First-principles data

Calculations on Ag<sub>2</sub>PbTiS<sub>2</sub>Se<sub>2</sub> [C2] with DFT-HSE06 (remark: doubtful: it relaxed to a cell whose proportions differ from the given one's by over 8%) yield a volume of 27 Å³ per atom. Calculations on Mn2STe [Pmn21] (at 1.5 GPa) with DFT-PBEsol yield a density of states within about 0.2 eV of the Fermi level of 0.755 states/eV per atom, a spin polarisation near the Fermi level of -25.64 % and a largest spin moment on one atom of 4.001 μB. Calculations on TiSi<sub>3</sub>C<sub>4</sub> [Pmm2] (biaxial ε<sub>∥</sub> = -0.5%, (001) plane) with PBEsol+DMFT yield a largest lasting moment of a d shell in the paramagnet of 0.027 μB and a largest instantaneous moment of a d shell of 1.430 μB. Calculations on CaO2 [C2/c] with PET-OMAD-S (machine-learned potential) yield an elastic Debye temperature of 533.8 K. Calculations on Cs<sub>2</sub>H<sub>6</sub>GeO<sub>6</sub> [R-3] with DFT-PBEsol yield a shear modulus (Hill average) of 5.11 GPa, a Young's modulus (Hill average) of 14.18 GPa, an elastic constant C11 of 37.39 GPa, an elastic constant C12 of 20.59 GPa and an elastic constant C13 of 18.97 GPa. With HSE06+D3(BJ), we obtain for ZrS<sub>2</sub> [R-3m] (biaxial ε<sub>∥</sub> = +1%, (0001) plane) a computed smallest direct gap of 2.329 eV. With revPBE0, we obtain for Mg<sub>3</sub>BN<sub>3</sub> [P4/mmm] a computed smallest direct gap of 2.261 eV. With PET-OMAD-S (machine-learned potential), we obtain for ScGaN<sub>2</sub> [P2/m] (biaxial ε<sub>∥</sub> = +1.2%, (100) plane) a volume of 10 Å³ per atom. Calculations on PtNi2Co3 [P4/mmm] with EAM (force field) (remark: without LO-TO splitting) yield a highest zone-center phonon of 304 cm⁻¹. With PET-OMAD-S (machine-learned potential), we obtain for Ca<sub>3</sub>N<sub>2</sub> [P6<sub>3</sub>/mmc] a bulk modulus of 70 GPa. Calculations on CAsO<sub>3</sub> [R-3m] with DFT (LDA) yield a formation energy of -1.2 eV per atom. With DFT-PBEsol, we obtain for MgZrGa6 [P4/mmm] (remark: without LO-TO splitting) a highest zone-center phonon of 246 cm⁻¹. Calculations on Mg<sub>2</sub>Cd<sub>2</sub>SeTe<sub>3</sub> [Fmm2] with optPBE-vdW yield a lowest optical phonon at the zone centre (negative if imaginary) of 41.91 cm⁻¹. With DFT-PBEsol, we obtain for GeO<sub>2</sub> [Ibam] a volume of 15 Å³ per atom. As measured, GeO2 (P42/mnm) has a volume of 9.26 Å³/atom (diffraction). With DFT-r2SCAN, we obtain for Hf<sub>2</sub>InGa [P4/mmm] a density of states within about 0.2 eV of the Fermi level of 0.597 states/eV per atom. Calculations on TaPt3 [Pm-3m] with WC yield a density of states within about 0.2 eV of the Fermi level of 1.274 states/eV per atom and a mean Fermi velocity of 2.546 10⁵ m/s. Calculations on Al4PAsSb2 [Cm] with DFT (LDA) yield a computed band gap of 0.5 eV. With PET-OMat-S (machine-learned potential), we obtain for InGaAl4N5As [Cm] a volume of 13 Å³ per atom. Calculations on SnPb<sub>2</sub>SiO<sub>8</sub> [C2/m] with LAK yield a computed band gap of 0.4 eV. Calculations on K5PS [P4/mmm] with DFT-r2SCAN yield a computed smallest direct gap of 1.037 eV. With DFT (LDA), we obtain for MgCdSc8Zr2 [I4/mmm] (remark: doubtful: it includes the strain energy of another functional's geometry) an energy of mixing from MgSc4Zr and CdSc4Zr in the P4/mmm structure of -5.676 meV/atom. Calculations on Ba2SnF8 [C2/m] with r2SCAN+D3(BJ)-ATM yield a static dielectric constant of 6. Calculations on Mg<sub>2</sub>LuNbO<sub>6</sub> [R3] with r2SCAN+D3(BJ) (remark: doubtful: it includes the strain energy of another functional's geometry) yield a formation energy of -3.2 eV per atom. Calculations on Cs<sub>2</sub>LaBiTe<sub>4</sub> [P2/m] with PET-OMat-S (machine-learned potential) yield a formation energy of -1.1 eV per atom.